First-principles data

formula & symmetry & case & method & remark & volume per atom [A^3/atom] & lab value \\
\hline
Co2Pd2Cu3 & Imm2 & +2% uniaxial strain along [100] & r2SCAN meta-GGA & - & 13 & - \\
Hf2OCl5 & I4/mmm, no. 139 & -2% biaxial strain in the (001) plane & GGA-PBEsol & - & 26 & - \\
W2Mo2Ni & P1, no. 1 & -1.5% biaxial strain in the (001) plane & GGA-PBEsol & doubtful: it relaxed to a cell whose proportions differ from the given one's by over 8% & 15 & - \\
YPd2Tl3 & P6/mmm & - & PET-OMAD-S (machine-learned potential) & - & 22 & - \\
dry ice (carbon dioxide) & - & at 2 GPa & SevenNet-l3i5+D3(BJ) (machine-learned potential) & - & 13 & CO2 (Pa-3) at ambient pressure: volume = 14.82 Å³/atom (150 K, diffraction) \\
BaAu2AlSn & P4/nmm, no. 129 & at 1.5 GPa & TM & - & 23 & - \\
AsSe & P21/c & -1% uniaxial strain along [010] & MACE-MPA-0+D3(BJ) (machine-learned potential) & - & 27 & unstrained AsSe (P21/c): volume = 26.61 Å³/atom (diffraction) \\
Ir3CuAl4 & P2/m, no. 10 & - & MACE-MPA-0 (machine-learned potential) & - & 14 & - \\
Ag2HfCl6 & R-3, no. 148 & - & HSE06+D3(BJ) & - & 24 & - \\
BaOsN3 & Pmc21, no. 26 & - & GGA-PBEsol & - & 18 & - \\
YNiAu4 & F-43m, no. 216 & - & r2SCAN-L & - & 19 & - \\
VZrPt2S8 & P3m1, no. 156 & at 1.5 GPa & rev-vdW-DF2 & - & 18 & - \\
Pd4In3Sb & Cmmm, no. 65 & - & GGA-PBEsol & - & 19 & - \\
IrSbTe & Pmn21 & - & r2SCAN meta-GGA & - & 23 & - \\
Pb7Bi3O2 & I4/mmm, no. 139 & - & GGA-PBEsol & - & 27 & - \\
Y2WMoGe2C & Cm, no. 8 & - & PET-OMAD-S (machine-learned potential) & - & 18 & - \\
ScCoBC & Pm, no. 6 & Pm order with 100% unlike pairs & GGA-PBEsol & - & 11 & - \\
RuCoCu2Al6 & P3m1, no. 156 & - & HSE06 hybrid DFT & - & 15 & - \\
CaPtGa6 & P4/mmm, no. 123 & - & GGA-PBEsol & - & 19 & - \\
sodium bismuth sulfide & I41/amd, no. 141 & - & DFT-LDA & - & 22 & - \\
LaAg5 & F-43m, no. 216 & - & GGA-PBEsol & - & 20 & - \\
SnSiO4 & Cc, no. 9 & - & rigid-ion Morse (force field) & doubtful: it relaxed to a cell whose proportions differ from the given one's by over 8% & 16 & - \\
Sc2CrMnCSi2 & Cm, no. 8 & Cm order with 100% unlike pairs & r2SCAN meta-GGA & doubtful & 15 & - \\
Ti6W5Al & Immm, no. 71 & +3% uniaxial strain along [100] & GGA-PBEsol & - & 16 & - \\